| Crystal | Space group | System | Functional | Remark | Result | measured |
|---|---|---|---|---|---|---|
| Pb2ZrSnO6 | Amm2 | +1% biaxial strain in the (001) plane | PBEsol | - | longest distance from Sn to its first shell of neighbours 2.100 Å; strain normal to the (001) plane -0.798 % | - |
| melilite-type Sr2MgGe2O7 | - | - | PBEsol | - | volume 14.7 Å³/atom | - |
| ScBN2 | P3m1, no. 156 | constrained to the AlBN2 lattice | r2SCAN | - | calculated band gap 2.09 eV | - |
| In2GaP2Sb | P3m1 | - | PET-MAD-S 1.6+D3(BJ) (machine-learned potential) | - | shear modulus (Hill average) 28.99 GPa; Young's modulus (Hill average) 75.08 GPa; elastic constant C11 103.0 GPa; elastic constant C12 41.10 GPa; elastic constant C13 34.78 GPa; elastic constant C33 122.2 GPa | - |
| PbAl2HfO6 | P4/mmm, no. 123 | 2 GPa | r2SCAN | doubtful | hole mass (harmonic mean over directions) 0.473 m_e | - |
| ZrTaSi4 | Amm2, no. 38 | - | SevenNet-l3i5 (machine-learned potential) | - | volume 15.8 Å³/atom | - |
| hexagonal FeSe | P6_3/mmc, no. 194 | - | PBE+D2 | - | volume 15.3 Å³/atom | volume = 17.02 Å³/atom (diffraction) |
| Mn2Ni4ZnGe | C2/m, no. 12 | - | PBEsol | - | shortest distance from Mn to its first shell of neighbours 2.480 Å; longest distance from Mn to its first shell of neighbours 2.648 Å | - |